| crystal | symmetry | system | experiment | method | remark | computed energy band gap [eV] |
|---|---|---|---|---|---|---|
| zinc blende magnesium monosulfide | - | on the r2SCAN structure | - | LAK | - | 4.6 |
| orthorhombic CdTmCsTe$_3$ | No. 63 | on the r2SCAN+rVV10 structure | band gap = 2.01 eV (orthorhombic) | HISS | 4f levels left out | 2.5 |
| orthorhombic indium orthovanadate (InVO$_4$) | No. 63 | - | - | revPBE+D3 | - | 3.0 |
| rock salt calcium monotelluride | No. 225 | on the r2SCAN+rVV10 structure | optical gap = 4.1 eV | HISS | - | 2.6 |
| triclinic Ta$_2$Tl$_4$S$_{11}$ | No. 2 | - | - | PBE0 | - | 3.0 |
| tetragonal TiCu$_2$Rb$_2$S$_4$ | No. 132 | - | band gap = 2.19 eV (optical absorption) | r2SCAN | - | 1.9 |
| monoclinic InSb$_2$S$_4$Cl | No. 12 | on the r2SCAN+rVV10 structure | band gap = 1.8 eV (UV-vis diffuse reflectance) | DD-RSH-CAM with spin-orbit coupling | - | 2.3 |
| cubic barium zirconium oxide | - | on the r2SCAN structure | band gap = 4.97 eV (powder, 295 K, diffuse reflectance) | G0W0 from r2SCAN, plus r2SCAN's shift by spin-orbit coupling | - | 5.1 |
| hexagonal potassium enneahydridorhenate (K$_2$ReH$_9$) | No. 189 | - | - | optB86b-vdW | - | 5.1 |
| rhombohedral SrNa$_2$GeS$_4$ | No. 161 | on the r2SCAN structure | band gap = 3.8 eV (powder, optical absorption edge) | r2SCAN0 | - | 4.8 |
| cubic zinc disulfide (ZnS$_2$) | No. 205 | - | band gap = 2.7 eV | PBEsol | - | 1.3 |
| Na2MnGe2Se6 | I4/mcm | - | optical gap = 1.93 eV (an indirect gap, at an unstated temperature, by UV-vis-NIR spectroscopy) | PBE+U | - | 1.6 |